PBEsol run on Sr2CaGaN3 (space group P4/mmm) finished: cell volume per atom = 18.0 Å³/atom
PBEsol run on Ge1 Hf1 O3 (space group R3m) finished: cell volume per atom = 13.8 Å³/atom
MACE-MPA-0 (machine-learned potential) run on As2 Ga3 P1 (space group I4/mmm) finished: cell volume per atom = 18.2 Å³/atom
PBEsol run on Ag1 In1 Y6 Zn4 (space group I4/mmm) finished: cell volume per atom = 22.7 Å³/atom
SCAN run on Ag1 Al1 S4 Si1 (space group I-4) finished: cell volume per atom = 21.8 Å³/atom
mBEEF run on Hg2GeSiBi4 (space group I-4) finished: cell volume per atom = 34.0 Å³/atom
CHGNet 0.3.0 (machine-learned potential) run on O3 Ru1 Sb1 (space group R3c) (remark: doubtful: it relaxed to a cell whose proportions differ from the given one's by over 8%) finished: cell volume per atom = 12.5 Å³/atom
PBEsol run on ordered Mg0.2Zn0.8 (space group I4/m) finished: cell volume per atom = 15.3 Å³/atom
PET-OMat-S+D3(BJ) (machine-learned potential) run on ordered CuGaSe1.5S0.5 (space group C2) finished: cell volume per atom = 20.8 Å³/atom
HSE06 run on Mo1 P2 (space group Cmc21), -0.5% strain applied along the [100] axis finished: cell volume per atom = 14.4 Å³/atom
rVV10 run on 2H-WTe2 finished: cell volume per atom = 26.6 Å³/atom
HSE06 run on Ag2 Al3 Zn3 (space group R32) finished: cell volume per atom = 16.3 Å³/atom
PET-OMat-S (machine-learned potential) run on HfRuFeAl (space group F-43m) finished: cell volume per atom = 14.6 Å³/atom
PBEsol run on Co4 Pt1 Ti1 (space group F-43m) finished: cell volume per atom = 11.9 Å³/atom
r2SCAN+D3(BJ)-ATM run on Sr3Ca3SnS8 (space group R-3m), -3% uniaxial strain along [11-20] finished: cell volume per atom = 25.6 Å³/atom
r2SCAN run on ordered MgTe0.5Se0.5 (space group P4/nmm), superlattice period 2 + 2 finished: cell volume per atom = 23.5 Å³/atom
LDA run on Zr2S (space group P63/mmc), +1.5% uniaxial strain along [0001] finished: cell volume per atom = 19.4 Å³/atom
MACE-MPA-0 (machine-learned potential) run on As1 Ga4 N2 P1 (space group R3m) finished: cell volume per atom = 16.7 Å³/atom
PET-OMat-S (machine-learned potential) run on Mg1 Mo1 N2 (space group P63/mmc), +1% strain applied along the [0001] axis finished: cell volume per atom = 9.9 Å³/atom; vs experiment: unstrained Mg1 Mo1 N2 (P63/mmc): volume = 9.68 Å³/atom (298 K, diffraction)
PBEsol run on Hf1 O6 Ta1 Y1 (space group P42nm) finished: cell volume per atom = 12.8 Å³/atom
r2SCAN run on Fe3 V4 W1 (space group Im-3m) (remark: doubtful) finished: cell volume per atom = 13.2 Å³/atom
SevenNet-l3i5 (machine-learned potential) run on Cu2CdSiSe4 (space group Pmn21) finished: cell volume per atom = 23.1 Å³/atom
AM05 run on Al3 Ga2 Ir1 Sc3 (space group P-62m) finished: cell volume per atom = 17.3 Å³/atom
optB88-vdW run on Cu3 Sr1 Zn2 (space group P6/mmm) finished: cell volume per atom = 17.0 Å³/atom
WC run on Hg1 Rb2 Se1 (space group Fm-3m) finished: cell volume per atom = 33.8 Å³/atom
r2SCAN run on C1 Sb1 Sc2 (space group P63/mmc) finished: cell volume per atom = 18.0 Å³/atom
rMS-RPBEl run on Si1 Ta2 (space group I4/mcm) finished: cell volume per atom = 16.0 Å³/atom
SevenNet-0 (machine-learned potential) run on ScPdNi4 (space group F-43m), -1.5% uniaxial strain along [110] finished: cell volume per atom = 12.9 Å³/atom
r2SCAN+rVV10 run on Ca1 O8 Te1 Zr2 (space group Cmmm), biaxially strained by -3% in the (001) plane finished: cell volume per atom = 12.2 Å³/atom
PBEsol run on L21 LaAg2In finished: cell volume per atom = 22.4 Å³/atom; vs experiment: volume = 22.90 Å³/atom (diffraction)
MS0 run on ordered CaZnSi0.5Ge0.5 (space group P-6m2) finished: cell volume per atom = 21.4 Å³/atom
r2SCAN+rVV10 run on Ca1 O6 Pb1 W1 (space group P312) finished: cell volume per atom = 13.7 Å³/atom